Calculated properties

fluorite-type Ga₂Pt (Fm-3m) ((110) in-plane biaxial strain of -2%) was studied in DFT (PBEsol), where its electron-phonon resistivity at 300 K equals 11.4 μΩ·cm. Experiment gives unstrained Ga2Pt (Fm-3m) a resistivity of 19.05 μΩ cm (single crystal, 293 K, four-probe).